[GLLB-SC] Pb2SbBr (P3m1), biaxially strained by +0.75% in the (0001) plane: electron band mass = 0.39 mₑ
[DFT-PBEsol] Mn2PbGeO6 (P4mm) (remark: doubtful): average DOS within approximately ±0.2 eV of the Fermi level = 0.160 states/eV per atom, spin polarisation near the Fermi level = 83.97 %
[SevenNet-0 (machine-learned potential)] MoGe2 (Pnma): mean atomic volume = 16.1 A^3/atom; vs experiment: volume 15.65 Å³/atom (diffraction)
[PET-OMat-S (machine-learned potential)] Ni3Co2Cu3 (P-4m2): min. optical phonon freq. at Γ (imag. as negative) = 134.6 cm^-1
[GLLB-SC] zinc-blende CdTe (F-43m), at 1 GPa: electron band mass = 0.09 mₑ; vs experiment: CdTe (zincblende, F-43m) at ambient pressure: electron mass 0.11 m_e (300 K)
[PET-MAD-S 1.6 (machine-learned potential)] MgCdHgTe3 (P3m1): c44 = 7.60 GPa, νH = 0.381, longitudinal sound velocity vl (polycrystalline) = 2.958 km/s, transverse elastic wave velocity in the polycrystal = 1.299 km/s, Debye temperature (elastic) = 133.7 K
[PBE+D3(BJ)] ordered InTe0.25Se0.25S0.5 (P3m1), biaxially strained by +3% in the (0001) plane: lattice strain perpendicular to the (0001) planes = -2.619 %
[DFT (LDA)] ordered In0.5Al0.5BN2 (P-4m2) (remark: doubtful): directional harmonic mean hole mass ⟨1/mh*⟩⁻¹ = 0.689 mₑ
[DFT-PBE] Nb2C (P-3m1): unit cell dimension a = 3.132 Å, c lattice constant = 4.980 Å, density ρ = 7.766 g/cm³, average distance from each atom to its closest neighbor = 2.194 Å, distance from carbon to the closest atom in its first coordination shell = 2.194 Å, longest C bond length in the first coordination shell = 2.194 Å; vs experiment: a = 3.128, c = 4.974 Å (Mo2C type, pseudohexagonal), density 7.85 g/cm³ (Mo2C type, x-ray)
[DFT-PBEsol] GaMn3N (Pm-3m): heat of formation = -0.43 eV/atom
[DFT-PBEsol] Mo4YN5 (P4/mmm), [001] axis strained uniaxially by -1.5%: mean atomic volume = 17.5 A^3/atom
[LAK] NiY2SiO6 (P4/mmm): magnetic moment per atom = 0.19 μB per atom
[DFT (LDA)] rock-salt TiN (Fm-3m), +1.5% uniaxial strain along [001]: average DOS within approximately ±0.2 eV of the Fermi level = 0.397 states/eV per atom, mean magnitude of the group velocity on the Fermi surface = 7.391 10⁵ m/s, strain energy = 4.123 meV per atom, σ (uniaxial, tension positive) = 9.361 GPa
[PBE+D3(BJ)] ordered MoSe1.5Te0.5 (P3m1), biaxially strained by +1.2% in the (0001) plane: directional harmonic mean hole mass ⟨1/mh*⟩⁻¹ = 1.012 mₑ, strain energy = 3.518 meV per atom, mean in-plane normal stress in the tension-positive convention = 2.340 GPa
[DFT-PBE] Ru2GeSi (P21): distance from ruthenium to the closest atom in its first coordination shell = 2.415 Å, longest Ru bond length in the first coordination shell = 2.983 Å
[DFT-PBEsol] ordered In0.75Al0.25N (P-43m), fixed Ga3AlN4 cell (remark: without LO-TO splitting): ω_max(Γ) = 886 cm^-1
[DFT-PBEsol] GeSi2O6 (C2): electron band mass = 0.54 mₑ
[DFT-HSE06] TiPbO2Se (P4mm): calculated E_gap = 1.50 eV
[rSCAN] fluorite-type PtGa2 (Fm-3m), on the lattice of PtAl2: average DOS within approximately ±0.2 eV of the Fermi level = 0.346 states/eV per atom, mean magnitude of the group velocity on the Fermi surface = 11.56 10⁵ m/s
[DFT-PBEsol] Ni2Au2In3Sn3 (P3m1), +1.6% biaxial strain in the (10-10) plane: calculated E_gap = 0.00 eV
[DFT (LDA)] Ga4ScYN6 (Cm), biaxially strained by +0.8% in the (100) plane: electron band mass = 0.45 mₑ
[DFT-PBE] L10 CuNi, biaxially strained by +4.5% in the (100) plane: mean atomic volume = 12.0 A^3/atom
[GW (G0W0 from PBEsol)] galena (PbS): calculated smallest direct gap = 0.617 eV; vs experiment: smallest direct gap 0.41 eV (rocksalt, 300 K, direct)
[DFT (LDA)] SnCu2Ag (Fm-3m), biaxially strained by +3% in the (111) plane: calculated E_gap = 0.00 eV
[DFT-r2SCAN] La4CdOS6 (P63mc): heat of formation = -2.43 eV/atom
[DFT-PBE] In2Ni8CoLa (P4/mbm): maximum atom-resolved spin moment = 1.240 Bohr magnetons
[DFT-PBEsol] Zr2SrPbO6 (Amm2): calculated smallest direct gap = 3.674 eV
[DFT-PBEsol] B19 PtTi (Pmma): mean atomic volume = 15.1 A^3/atom; vs experiment: PtTi (Pm-3m): volume 16.26 Å³/atom (diffraction)
[PW91] MoS2, isolated sheet, +1.5% uniaxial strain along the shortest lattice vector (remark: doubtful: the k-points may have missed a band edge, or a crossing of bands): EA = 4.48 eV
[DFT-PBEsol] V3WO8 (C2/m): magnetic moment per atom = 0.38 μB per atom
[DFT-r2SCAN] MnMgBa3O6 (R-3c): magnetic moment per atom = 0.00 μB per atom
[DFT-r2SCAN] K4ZnP2 (R-3m), +3% shear strain between [0001] and [1-100]: calculated smallest direct gap = 1.405 eV